Simulation summary

## Cs2KHSe2O8 in C2/m
evGW0@r2SCAN results
computed direct band gap: 7.907 eV

## C6H6N2OS2 in P2_1
HSE06+D3(BJ) results
computed direct band gap: 2.787 eV

## Ga6AlBN4As4 in P1
B3LYP results
computed direct band gap: 0.527 eV

## Cu2ZnGeS4 in Ama2, -3% biaxial strain in the (001) plane, other dimensions held
HSE06 results
computed direct band gap: 1.873 eV
50th-percentile optical transition energy: 7.027 eV
strain energy per atom: 19.92 meV/atom
average in-plane stress (tensile positive): -5.244 GPa
lab value: unstrained Cu2ZnGeS4 (Pmn21): smallest direct gap 2.38 eV (300 K, electrolyte electroreflectance)

## C6H4ClBi3 in P-1
HSE06+D3(BJ) results
computed direct band gap: 0.885 eV

## Be3HgSe4 in P-43m
PBE0 results
computed direct band gap: 3.303 eV
polycrystalline shear modulus in the Voigt-Reuss-Hill approximation: 36.54 GPa
E_Hill: 93.83 GPa
c11: 109.3 GPa
c12: 53.91 GPa
c44: 44.00 GPa

## GeSc2S2Te2 in Imm2, +0.75% uniaxial strain along [010]
PBE0 results
computed direct band gap: 1.373 eV

## Hf2ZrTiO8 in C2/m, +1% biaxial strain in the (001) plane
TPSS results
computed direct band gap: 2.636 eV

## CaPb3Ge2O8 in C2, +0.5% uniaxial strain along [010]
DD-r2SCANH results
computed direct band gap: 4.907 eV

## SnGe7SeTe7 in Cm
r²SCAN results
computed direct band gap: 0.304 eV

## AlGaN2 in P3m1, +2.4% uniaxial strain along [0001], other dimensions held
HSE06@PBE results
computed direct band gap: 3.914 eV

## C6H4F8N2O6 in P-1, +1.6% biaxial strain in the (100) plane, other dimensions held
HSE06+D3 results
computed direct band gap: 6.414 eV
strain energy per atom: -0.366 meV/atom
average in-plane stress (tensile positive): 0.434 GPa

## RbBrCl2 in R-3m, -2% biaxial strain in the (0001) plane
RS-DDH results
computed direct band gap: 5.257 eV

## AgAuCl4 in C2/m
HSE06+D3 results
computed direct band gap: 2.237 eV

## C4H8N10O8 in P-1, at 4.5 GPa
HSEsol results
computed direct band gap: 3.704 eV
directionally averaged hole effective mass (harmonic mean): 3.126 m_e

## CaTl2Se2O8 in R-3m, on the lattice of SrTl2Se2O8
r²SCAN results
computed direct band gap: 4.543 eV

## SrSc2ZrO6 in P4/mmm
TASK results
computed direct band gap: 2.163 eV

## antiperovskite Ca3SnO in Pm-3m, +0.75% uniaxial strain along [111]
r²SCAN results
computed direct band gap: 0.157 eV

## SbNO2Cl6 in Cmmm
LDA results
computed direct band gap: 0.573 eV

## CaTl2CdF6 in P4/mmm, at 3 GPa
RS-DDH results
computed direct band gap: 6.657 eV

## C3H9ClSi in P2_1/m, at 2 GPa
DD-r2SCANH results
computed direct band gap: 9.711 eV

## Mg3CdZn2S6 in Cm
HSE06 results
computed direct band gap: 3.541 eV

## InSeF in C2/m
rev-vdW-DF2 results
computed direct band gap: 1.198 eV

## Hf2RuPdBi2 in I-42d
PBEsol results
remark: doubtful: two programs disagree under PBEsol
computed direct band gap: 0.135 eV

## BiOF in R-3m
DD-RSH-CAM results
computed direct band gap: 5.354 eV
lab value: BiOF (P4/nmm): band gap 3.4 eV

## ScSeCl in Pmmn
HSE06+D3 results
computed direct band gap: 2.436 eV
50th-percentile optical transition energy: 6.499 eV

## ZrTiS4 in P2/m, +3% biaxial strain in the (100) plane
HSE06+D3 results
computed direct band gap: 1.421 eV
strain energy per atom: 18.09 meV/atom
average in-plane stress (tensile positive): 4.581 GPa

## Cs2CeI6 in Fm-3m
r²SCAN results
computed direct band gap: 0.912 eV

## CaCd2P2 in P-3m1, -1% biaxial strain in the (0001) plane
PBE0@PBE results
computed direct band gap: 2.355 eV
lab value: unstrained CaCd2P2 (P-3m1): band gap 1.58 eV (powder, photoluminescence)

## In3Ga2As5 in C2, -1.2% biaxial strain in the (100) plane
r2SCANh results
computed direct band gap: 0.868 eV

## InSO3H in P-1
r²SCAN results
computed direct band gap: 2.347 eV

## BaSr2ZnTe4 in P2/m
optB88-vdW results
computed direct band gap: 0.374 eV